Crystal	Symmetry	System	Method	Result	observed
rutile-type rhodium dioxide	-	constrained to the IrO2 lattice	WC	density of states within about 0.2 eV of the Fermi level 0.633 states/eV per atom	-
iridium	-	-	r²SCAN	density of states within about 0.2 eV of the Fermi level 0.877 states/eV per atom; mean Fermi velocity 8.174 10⁵ m/s; Drude plasma energy (mean over directions) 10.78 eV; resistivity times mean free path, ρλ (mean over directions) 3.737 10⁻¹⁶ Ω m²	Ir (Fm-3m): product of resistivity and mean free path = 3.8 10⁻¹⁶ Ω m² (film, 295 K, by Fuchs' model, Fuchs-Sondheimer fit of resistivity against thickness)
trigonal TaNbSi	P3m1	-	MACE-MPA-0 (machine-learned potential)	volume 17 Å³/atom	-
TiNbCN	P3m1	-	PET-OMat-S (machine-learned potential)	energy of formation -0.8 eV/atom	-
O3-NaRhO2	-	-	HSE06@PBE	theoretical band gap 3.0 eV	band gap = 1.8 eV (298 K, UV-vis diffuse reflectance)
cubic MgAgP	F-43m	-	PET-OMAD-S (machine-learned potential)	volume 18 Å³/atom	-
rock-salt barium sulphide	Fm-3m	biaxially strained by +1% in the (001) plane	PET-OMAD-S (machine-learned potential)	energy relative to the unstrained cell 2.160 meV/atom; mean in-plane stress, positive in tension 1.050 GPa	-
hexagonal beryllium	P63/mmc	-	r²SCAN	resistivity times mean free path, ρλ (along c) 25.10 10⁻¹⁶ Ω m²	-